First-principles data

## Ba5YO6 (C2/m)
DFT (PBEsol) results
cell parameter a: 6.571 angstrom
unit cell dimension b: 11.40 angstrom
lattice constant c: 6.524 angstrom
mass density: 6.283 g/cm^3
mean nearest-neighbour (NN) spacing: 2.484 angstrom
angle between the a and c axes of the conventional cell: 109.4 deg

## Ag3POSe3 (Cm)
hybrid DFT (HSE06) results
remark: doubtful: it includes the strain energy of another functional's geometry
formation energy: -0.45 eV/atom

## AuCu2GaS4 (I-42m), +2% biaxial strain in the (001) plane
optB88-vdW results
spectral reflectance at 589 nm: 5.928 %
real part of the complex refractive index at 589 nm: 1.581
589 nm extinction coefficient: 0.246
real part of the complex refractive index at 193 nm: 2.145
193 nm extinction coefficient: 1.429

## C2As4O4Se3 (C2/c)
optPBE-vdW results
remark: doubtful
hole effective mass (harmonic mean over directions): 1.106 m₀

## IrCu (I41/amd)
SevenNet-0 (machine-learned potential) results
Hill shear modulus: 52.54 GPa
modulus of elasticity (Hill average): 147.2 GPa
elastic stiffness c11: 276.1 GPa
elastic stiffness c12: 220.1 GPa
elastic stiffness c13: 237.0 GPa
elastic stiffness c33: 303.0 GPa

## Ag3Cu3Sn2 (Pmmm)
DFT (r2SCAN) results
theoretical energy gap: 0.00 eV

## RbCuInF6 (P-31c)
DFT (PBEsol) results
total magnetic moment per atom: 0.11 μB/atom

## CuBiO2 (P21/m), -2.25% biaxial strain in the (001) plane
PET-OMAD-S (machine-learned potential) results
elastic strain energy: 4.330 meV/atom
average in-plane stress (σxx + σyy)/2 (tensile > 0): -1.848 GPa

## Co2Cu5Ni5 (C2/m), -0.75% biaxial strain in the (001) plane
DFT (r2SCAN) results
longest Cu bond length in the first coordination shell: 2.577 angstrom
strain along the (001) plane normal: 0.960 %

## Mn2IrCo2AuAl2 (Imma)
DFT (PBEsol) results
total magnetic moment per atom: 1.16 μB/atom

## Zr2Sn3S6Se4 (P3m1)
PET-OMat-S+D3(BJ) (machine-learned potential) results
remark: without LO-TO splitting
highest Γ-point phonon frequency: 341 cm-1

## Sr6IrO (P-31m), +0.8% uniaxial strain along [0001]
DFT (r2SCAN) results
mean transverse normal strain: -0.134 %

## TaMnIr2 (Pmmm), at 8 GPa
MGGAC results
remark: not the ground state
total magnetic moment per atom: 0.00 μB/atom

## FePt3Cd2 (P4/mmm)
DFT (PBEsol) results
S-wave velocity of the polycrystalline material: 2.032 km/s
ΘD (elastic): 272.2 K

## WPd4 (I4/m)
PBEsol+DMFT results
maximum PM-phase persistent d-shell moment: 0.019 Bohr magnetons
maximum instantaneous local moment of a d shell: 0.770 Bohr magnetons
quasiparticle mass enhancement factor m*/mb: 1.029

## MoP (P6_3/mmc)
hybrid DFT (HSE06) results
theoretical energy gap: 0.00 eV
experiment: MoP (P-6m2): band gap = 0 eV (a metal, no gap)